When MoB (Cmcm) is measured, a = 3.142, b = 8.496, c = 3.072 Å (on the paper's own axes) and the density is 8.5 g/cm³ (β, orthorhombic). CrB-type molybdenum monoboride was studied in PBEsol, where its cell parameter a equals 3.131 Å, its lattice parameter b equals 8.461 Å, its cell length c equals 3.069 Å, its ρ_calc equals 8.721 g cm⁻³ and its average nearest-neighbor distance equals 2.074 Å.

TaNbSi (P3m1) was studied in r2SCAN (remark: without LO-TO splitting), where its top zone-centre optical mode equals 429 cm^-1.

Experiment gives PbF2 (Fm-3m) a highest zone-centre phonon of 257 cm⁻¹ (300 K, Raman scattering). beta-lead(II) fluoride was studied in PET-OMAD-S (machine-learned potential) (remark: without LO-TO splitting), where its top zone-centre optical mode equals 239 cm^-1.

In experiments on HgS (F-43m), the volume is 25.05 Å³/atom (diffraction). Within LDA, β-mercury sulfide (F-43m) is found to have a V/N of 24.7 Å³/atom.

Pd2 Si2 Zr1 (I4/mmm) (on the lattice of ZrNi2Si2) was studied in r2SCAN, where its DOS within ~0.2 eV of E_F equals 0.464 states/eV per atom.

cubic barium fluoride (at 7.5 GPa) was studied in PBEsol (remark: doubtful), where its directionally averaged hole effective mass (harmonic mean) equals 3.081 m0.

In the lab, GaAs (F-43m) shows a Poisson's ratio of 0.29 (sphalerite), a longitudinal speed of sound of 5150 m/s, a transverse speed of sound of 3.35 km/s (single crystal, 300 K, piezoelectrically active shear mode) and a Debye temperature of 360 K (zinc blende, calorimetric). zinc-blende gallium arsenide was studied in PET-OMAD-S (machine-learned potential), where its Poisson's ratio (Voigt–Reuss–Hill average) equals 0.254, its polycrystalline longitudinal sound velocity equals 4.635 km s⁻¹, its transverse sound velocity v_t of the polycrystalline aggregate equals 2.662 km s⁻¹ and its θ_D^el equals 310.9 K.

Within optB88-vdW, NiAs-type scandium monotelluride (P6_3/mmc) is found to have a V/N of 26.0 Å³/atom.

As measured, Pt2Si (I4/mmm) has a resistivity of 35.2 μΩ cm (film, 295 K, four-point probe). α-diplatinum silicide (-3% biaxial strain in the (001) plane) was studied in PBEsol, where its lowest Γ-point phonon frequency excluding acoustic modes (imaginary reported as negative) equals 115.9 cm^-1, its phonon-limited in-plane resistivity ρ_ab at 300 K equals 4.167 μΩ·cm, its phonon-limited electrical resistivity ρ_c at 300 K equals 3.346 μΩ·cm, its electron-phonon interaction constant lambda equals 0.237 and its electronic mean free path ℓ at 300 K equals 30.51 nm.

Measurements on CaO (Fm-3m) at ambient pressure find a Young's modulus of 181 GPa (polycrystal, 273 K). Measurements on CaO (NaCl type, Fm-3m) at ambient pressure find a C11 of 223 GPa (single crystal, 298 K) and a C12 of 59 GPa (single crystal, 298 K, adiabatic). Measurements on CaO (cubic, Fm-3m) at ambient pressure find a shear modulus of 81.2 GPa. rock-salt quicklime (Fm-3m) (at 12 GPa) was studied in PBEsol, where its directionally averaged hole effective mass (harmonic mean) equals 0.796 m0, its Hill-averaged shear modulus G_H equals 96.18 GPa, its modulus of elasticity (Hill average) equals 241.9 GPa, its elastic stiffness c11 equals 343.8 GPa and its elastic stiffness c12 equals 77.70 GPa.

Within PBEsol, CaIn2 (P63/mmc) is found to have a DOS within ~0.2 eV of E_F of 0.169 states/eV per atom, a free-carrier plasma energy averaged over all directions of 2.482 eV, an intraband plasma frequency ω_p (E ∥ ab) of 2.768 eV, a Drude plasma energy ħω_p along the c axis of 1.774 eV, a product of resistivity and electron mean free path, averaged over directions of 51.96 10⁻¹⁶ Ω m² and a ρλ perpendicular to the c-axis of 42.51 10⁻¹⁶ Ω m².

IrSn2 (Fm-3m) was studied in PBE+SOC (remark: doubtful), where its avg. Fermi velocity v_F equals 7.035 10⁵ m/s.

Within PBE, SrAl2 (Fd-3m) (on the lattice of SrRh2) is found to have a DOS within ~0.2 eV of E_F of 0.469 states/eV per atom.

Experiment gives K4ZnAs2 (R-3m) a volume of 36.67 Å³/atom (293 K, diffraction). K4ZnAs2 (R-3m) was studied in PET-MAD-S 1.6 (machine-learned potential), where its V/N equals 36.2 Å³/atom.

Experimentally, unstrained TiPd3 (Pm-3m) has a volume of 13.94 Å³/atom (diffraction). Within SevenNet-0 (machine-learned potential), L12 TiPd3 (Pm-3m) (+1.6% uniaxial strain along [001]) is found to have a V/N of 15.2 Å³/atom.

Within LDA, fluorite cadmium fluoride (Fm-3m) (+1.6% biaxial strain in the (001) plane, other dimensions held) is found to have a total energy per atom referenced to zero strain of 4.835 meV atom⁻¹ and an average in-plane stress (tensile positive) of 4.345 GPa.